DFT results

In experiments on Al3Sc (Pm-3m) at ambient pressure, the shear modulus is 68 GPa and the Young's modulus is 166 GPa (295 K). PBEsol predicts that L12 Al3Sc (pressurized to 10 GPa) has a mean density of states in a window of roughly ±0.2 eV centred on E_F of 0.278 states/eV per atom, a Fermi velocity averaged over the Fermi surface of 8.291 10⁵ m/s, a G_H of 96.73 GPa, a Hill Young's modulus E_H of 232.6 GPa, an elastic stiffness coefficient c11 of 245.8 GPa and an elastic stiffness coefficient c12 of 72.58 GPa.
LDA predicts that Heusler ScPd2In (Fm-3m) has a mean density of states in a window of roughly ±0.2 eV centred on E_F of 0.487 states/eV per atom and a Fermi velocity averaged over the Fermi surface of 6.416 10⁵ m/s.
As measured, Ag (Fm-3m) has a shear modulus of 30.3 GPa (293 K, isotropic aggregate), a Young's modulus of 75 GPa (fcc), a C11 of 124 GPa (fcc, 298 K) and a C12 of 89.7 GPa (fcc, single crystal, 298 K). r2SCAN gives Ag a mean density of states in a window of roughly ±0.2 eV centred on E_F of 0.258 states/eV per atom, a Fermi velocity averaged over the Fermi surface of 14.71 10⁵ m/s, a G_H of 29.45 GPa, a Hill Young's modulus E_H of 80.72 GPa, an elastic stiffness coefficient c11 of 124.5 GPa and an elastic stiffness coefficient c12 of 93.41 GPa.
PBEsol gives ZrC2 (P6/mmm, hexagonal) a mean density of states in a window of roughly ±0.2 eV centred on E_F of 0.290 states/eV per atom and a Fermi velocity averaged over the Fermi surface of 8.575 10⁵ m/s.
PBE+D3(BJ) gives CrB-type CaSi a mean density of states in a window of roughly ±0.2 eV centred on E_F of 0.447 states/eV per atom and a Fermi velocity averaged over the Fermi surface of 3.464 10⁵ m/s.
PBEsol gives B2 AlCo a mean density of states in a window of roughly ±0.2 eV centred on E_F of 0.420 states/eV per atom, a Fermi velocity averaged over the Fermi surface of 3.210 10⁵ m/s, an isotropically averaged Drude plasma energy of 4.028 eV and a (ρλ)_avg over directions of 17.07 10⁻¹⁶ Ω m².
PBE gives ordered Hf0.5Ti0.5N (P-6m2, hexagonal) (keeping the HfZrN2 lattice) a mean density of states in a window of roughly ±0.2 eV centred on E_F of 0.314 states/eV per atom.
PW91 predicts that GaPbGeH (P3m1, trigonal) has a mean density of states in a window of roughly ±0.2 eV centred on E_F of 0.216 states/eV per atom and a Fermi velocity averaged over the Fermi surface of 5.787 10⁵ m/s.
r2SCAN predicts that NbTiC2 (P4/mmm, tetragonal) has a mean density of states in a window of roughly ±0.2 eV centred on E_F of 0.305 states/eV per atom and a Fermi velocity averaged over the Fermi surface of 6.771 10⁵ m/s.
PBEsol gives cubic Laves phase Al2Lu (Fd-3m, cubic) a mean density of states in a window of roughly ±0.2 eV centred on E_F of 0.589 states/eV per atom, an isotropically averaged Drude plasma energy of 4.142 eV and a (ρλ)_avg over directions of 14.10 10⁻¹⁶ Ω m².
PBEsol gives Nb (pressurized to 6 GPa) a mean density of states in a window of roughly ±0.2 eV centred on E_F of 1.475 states/eV per atom and a Fermi velocity averaged over the Fermi surface of 5.793 10⁵ m/s.
PBEsol predicts that NiAs-type CuSn (+2% axial strain along [0001] at fixed cross-section) has a mean density of states in a window of roughly ±0.2 eV centred on E_F of 0.336 states/eV per atom, a Fermi velocity averaged over the Fermi surface of 11.45 10⁵ m/s, an isotropically averaged Drude plasma energy of 8.125 eV, a free-carrier plasma energy in the ab plane of 8.428 eV, an intraband plasma frequency ω_p (E ∥ c) of 7.481 eV and a (ρλ)_avg over directions of 9.078 10⁻¹⁶ Ω m².
r2SCAN gives ScN (Fm-3m, cubic) (keeping the TiN lattice) a mean density of states in a window of roughly ±0.2 eV centred on E_F of 0.018 states/eV per atom.
As measured, unstrained Al (Fm-3m) has a plasma energy of 14.8 eV, a plasma energy of 14.76 eV (Drude fit to measurements, epsilon infinity taken as 1), a plasma energy of 14.98 eV and a product of resistivity and mean free path of 7.6 10⁻¹⁶ Ω m² (single crystal, by Fuchs' model, residual resistivity against thickness). PBE+D4 predicts that Al (-1.5% isotropic strain within the (001) plane) has a mean density of states in a window of roughly ±0.2 eV centred on E_F of 0.372 states/eV per atom, a Fermi velocity averaged over the Fermi surface of 14.90 10⁵ m/s, an isotropically averaged Drude plasma energy of 12.38 eV, a free-carrier plasma energy in the ab plane of 12.27 eV, an intraband plasma frequency ω_p (E ∥ c) of 12.59 eV and a (ρλ)_avg over directions of 5.131 10⁻¹⁶ Ω m².
PBEsol predicts that full-Heusler InNi2Sc has a mean density of states in a window of roughly ±0.2 eV centred on E_F of 0.604 states/eV per atom, a Fermi velocity averaged over the Fermi surface of 4.942 10⁵ m/s, a G_H of 58.50 GPa, a Hill Young's modulus E_H of 153.4 GPa, an elastic stiffness coefficient c11 of 184.1 GPa and an elastic stiffness coefficient c12 of 110.5 GPa.
r2SCAN gives ThCr2Si2-type Pd2LaAs2 a mean density of states in a window of roughly ±0.2 eV centred on E_F of 0.303 states/eV per atom.
PBEsol predicts that Al5NbTaTi (P4/mmm, tetragonal) has a mean density of states in a window of roughly ±0.2 eV centred on E_F of 0.347 states/eV per atom.
r2SCAN predicts that IrLaSi3 (I4mm, tetragonal) (-1% isotropic strain within the (001) plane) has a mean density of states in a window of roughly ±0.2 eV centred on E_F of 0.296 states/eV per atom, a strain energy E_s of 2.678 meV per atom and an avg. in-plane stress (+ = tension) of -2.412 GPa.
WC gives Zn5Sr (P6/mmm, hexagonal) (keeping the SrAg5 lattice) a mean density of states in a window of roughly ±0.2 eV centred on E_F of 0.429 states/eV per atom.
Measurements on Ca (Fm-3m) find a shear modulus of 7.4 GPa (fcc), a Young's modulus of 20 GPa (fcc), a C11 of 22.8 GPa (single crystal) and a C12 of 18.22 GPa (inelastic neutron scattering). PBE predicts that fcc Ca has a mean density of states in a window of roughly ±0.2 eV centred on E_F of 1.170 states/eV per atom, a Fermi velocity averaged over the Fermi surface of 4.082 10⁵ m/s, a G_H of 8.78 GPa, a Hill Young's modulus E_H of 23.40 GPa, an elastic stiffness coefficient c11 of 27.12 GPa and an elastic stiffness coefficient c12 of 21.45 GPa.
PBEsol gives MoNb (Pm-3m, cubic) a mean density of states in a window of roughly ±0.2 eV centred on E_F of 0.572 states/eV per atom, a G_H of 86.50 GPa, a Hill Young's modulus E_H of 231.0 GPa, an elastic stiffness coefficient c11 of 401.7 GPa, an elastic stiffness coefficient c12 of 150.0 GPa and an elastic stiffness coefficient c44 of 67.04 GPa.
r2SCAN gives ordered Ta0.5Nb0.5C (P4/mmm, tetragonal) a mean density of states in a window of roughly ±0.2 eV centred on E_F of 0.322 states/eV per atom and a Fermi velocity averaged over the Fermi surface of 8.958 10⁵ m/s.
RPBE predicts that D022 VAl3 (I4/mmm) (+1% biaxial strain in the (001) plane) (remark: doubtful) has a mean density of states in a window of roughly ±0.2 eV centred on E_F of 0.204 states/eV per atom.
AM05 gives antiperovskite CdCNi3 a mean density of states in a window of roughly ±0.2 eV centred on E_F of 0.815 states/eV per atom.